{"formula": "ScAlO3", "sg": "Cm", "xc": "MACE-MPA-0 (machine-learned potential)", "volume [Å³/atom]": 11, "measured": "ScAlO3 (Pnma): volume = 9.30 Å³/atom (293 K, diffraction)"}